crystal & space group & case & functional & remark & result & measured \\
\hline
RuCoSi4 & R-3m & at 8 GPa & PBEsol & - & average volume per atom 13.1 Å^3/atom & - \\
CdHgZnS3 & Imm2, #44 & - & PBE & - & average electron effective mass 0.08 mₑ & - \\
HfTiN2 & P4/mmm & - & PBE & - & formation energy -1.78 eV atom⁻¹ & - \\
δ-WN & P-6m2 & +2.4% biaxial strain in the (0001) plane & PET-MAD-S 1.6 (machine-learned potential) & - & average volume per atom 10.4 Å^3/atom & unstrained WN (P-6m2): volume 10.23 Å³/atom (diffraction) \\
AuVOSe & Pmm2 & - & PBEsol & - & average volume per atom 16.3 Å^3/atom & - \\
MgSnSeTe & Ima2, #46 & - & r²SCAN & - & average volume per atom 28.6 Å^3/atom & - \\
InSb4AlN6 & P3m1 & on the lattice of InGa4AlN6 & PBEsol & - & DOS within ~0.4 eV of EF 0.221 states/eV per atom & - \\
Zn5S3Se2 & R3m & +1.2% uniaxial strain along [1-100] & Stillinger-Weber (force field) & - & E(ε) − E(0) 0.788 meV/atom; uniaxial normal stress (compression negative) 1.008 GPa & - \\
Hg5Se4Te & I-4m2, #119 & - & r²SCAN & doubtful: it includes the strain energy of another functional's geometry & formation energy -0.22 eV atom⁻¹ & - \\
In2PAs & Pmn21 & - & revPBE+D3(BJ) & - & computed minimum direct band gap 0.227 eV & - \\
21R-SiC & R3m & +1.5% biaxial strain in the (11-20) plane & LDA & doubtful & E(ε) − E(0) 7.865 meV/atom & - \\
Na9Si4 & Cmcm, #63 & - & PET-OMat-S (machine-learned potential) & - & bulk modulus 20 GPa & - \\